Formula	Space group	Case	experiment	Functional	Remark	Result
Cr2Ru	I4/mmm	-	-	r2SCAN meta-GGA	-	magnetization M 0.00 μB per atom
Sc3GeS2	C2/m	spin-orbit: if heavy	-	anisotropic Eliashberg theory in r2SCAN	-	anisotropic Eliashberg T_c (r2SCAN, with any spin-orbit correction) 0.0 K
LiCa3OsO6	R-3c	-	-	r2SCAN meta-GGA	-	bulk modulus 112 GPa
(21-31) Ho2FeAl3 surface	R-3m	-	-	r2SCAN+rVV10	-	work function Φ 3.55 eV
terbium orthoferrite (TbFeO3)	Pnma	(121) face	-	r2SCAN+U	4f levels left out	ionisation energy 6.01 eV
RuSi2	Cmce	-	-	phonons at Γ and the response to a field (r2SCAN)	-	ε_s (AMSET input) 34.4; effective polar-optical-phonon (POP) energy 51 meV
orthorhombic neodymium gallate	-	-	density = 7.57 g/cm³ (orthorhombic, single crystal)	r2SCAN meta-GGA	-	ρ_calc 7.49 g/cm3; energy relative to competing phases 0 meV/atom
AgIn3Sb2Te2	P-4m2	-	-	r2SCAN meta-GGA	-	ρ_calc 5.69 g/cm3; energy relative to competing phases 7 meV/atom; E_coh 2.77 eV per atom
Sm2Fe5Co12C	C2/m	-	-	r2SCAN meta-GGA	4f moments left out	magnetization M 1.64 μB per atom
(10-14) SrZrN2 surface	R-3m	-	-	r2SCAN meta-GGA	-	surface energy γ 0.78 J/m^2
sodalite-type tetracalcium trialuminate	-	-	-	r2SCAN meta-GGA	-	high-frequency dielectric constant 2.60; frequency of the lowest Γ-point optical mode 68 1/cm; highest Γ-point phonon frequency including LO–TO splitting 907 1/cm; average frequency of the IR-active modes 197 1/cm
YNiIn	P-62m	-	-	r2SCAN, harmonic	-	RMS displacement of Ni along one axis at 298 K (r2SCAN) 0.098 angstrom
Ca4InO5	I4/m	-	-	DFT (PBEsol)	-	calculated band gap 0.00 eV
ZrCoBe	Cmcm	-	-	r2SCAN meta-GGA	-	formation energy -0.24 eV per atom
La2CCl	R-3m	-	-	r2SCAN meta-GGA	-	ρ_calc 5.70 g/cm3; energy relative to competing phases -39 meV/atom; E_coh 5.46 eV per atom; DOS at the Fermi level 0.41 per eV per atom
indium diiodide (InI2)	Pnna	-	-	r2SCANh	-	magnetization M 0.00 μB per atom
Na2MgSiO4	Pc	-	volume = 12.65 Å³/atom (diffraction)	r2SCAN meta-GGA	-	average volume per atom 12.5 Å³ per atom
DyAuIn2	Cmcm	-	-	r2SCAN meta-GGA	-	ρ_calc 10.76 g/cm3; energy relative to competing phases 54 meV/atom; DOS at the Fermi level 0.40 per eV per atom
Y2MoRu3	P63/mmc	-	-	anisotropic Eliashberg theory in r2SCAN	-	T_c (anisotropic Eliashberg, r2SCAN) 5.9 K
ilmenite magnesium metastannate	-	-	-	r2SCAN meta-GGA	-	maximum directional lattice thermal conductivity at room temperature from the Boltzmann transport equation with r2SCAN 14.08 W/(m K)
magnesium zirconate (MgZrO3)	R-3	temperature: 300	-	r2SCAN meta-GGA	-	maximum directional lattice thermal conductivity at room temperature from the Boltzmann transport equation with r2SCAN 9.29 W/(m K); r2SCAN-BTE orientationally averaged lattice thermal conductivity at room temperature in the isotopically pure limit 9.09 W/(m K); r2SCAN BTE 4ph share of heat-carrying phonon scattering at room temperature 4.2 %; mean free path above which phonons carry half of the heat at room temperature (Boltzmann transport, r²SCAN) 61.2 nm; κ_ph,a (300 K, r2SCAN BTE) 8.79 W/(m K); b-axis κ_l at room temperature obtained by solving the BTE with the r²SCAN functional 8.79 W/(m K)
LaCuTeS	P21/c	-	-	r2SCAN meta-GGA	-	elastic shear modulus 34 GPa; E 88 GPa
ZnIn5O8	F-43m	-	-	r2SCAN meta-GGA	-	magnetization M 0.00 μB per atom
KCaBi	P4/nmm	-	-	HSE06 hybrid DFT	-	calculated band gap 1.38 eV
Nd2Ni2Rh	Cmce	-	-	r2SCAN meta-GGA	-	r2SCAN square-wire resistivity ρ (w = 8 nm, T = 300 K, any SOC correction included) 46.5 μΩ cm; Drude scattering time τ at room temperature 11.3 fs; r2SCAN Ziman electron-phonon resistivity at 77 K, SOC-corrected where applicable 11.75 μΩ cm; intraband plasma energy at the r2SCAN level 2.69 eV; phonon-limited TCR at room temperature (r2SCAN, including any SOC correction) 0.348 % per K; ratio of worst-direction to best-direction resistivity in r2SCAN, after any SOC correction 4.89
(110) WGeAs surface	C2/m	-	-	r2SCAN meta-GGA	-	surface energy γ 1.56 J/m^2
K2CdO2	Pbcn	-	-	r2SCAN meta-GGA	-	ρ_calc 3.88 g/cm3; energy relative to competing phases -22 meV/atom; E_coh 2.99 eV per atom
orthorhombic distrontium silicide	-	-	-	MPB, on r2SCAN with the gap of HSE06	the shortest wavelength that was tried	shortest anomalous-dispersion wavelength λ_min of a waveguide 1689 nm
nickel orthotellurate (Ni3TeO6)	Ia-3	temperature: 300	-	Boltzmann equation in PET-OMat, on a structure that the potential relaxed and DFT didn't	-	off-diagonal share of the lattice thermal conductivity at room temperature in an MLIP-based BTE calculation 13.94 %; proportion of heat-carrying phonon scattering due to 4-phonon interactions at room temperature (Peierls-Boltzmann equation, machine-learning force field) 6.3 %; phonon mean free path at 50% cumulative lattice thermal conductivity at room temperature (BTE, machine-learning potential) 63.7 nm; BTE-calculated a-axis lattice thermal conductivity κ_L at room temperature using a machine learning potential (MLP) 5.40 W/(m K); κ_lat along the b axis at room temperature from the phonon Boltzmann equation with a machine-learned potential 5.40 W/(m K); κ_ph ∥ c (300 K, BTE, ML potential) 5.40 W/(m K)
GaGeBi	I4mm	-	-	r2SCAN+rVV10	-	average volume per atom 24.1 Å³ per atom
bismuth manganite (BiMnO3)	C2/c	-	-	r2SCAN meta-GGA	-	elastic shear modulus 55 GPa; E 144 GPa
CaPd4Si3	P21/m	-	-	r2SCAN meta-GGA	-	formation energy -0.70 eV per atom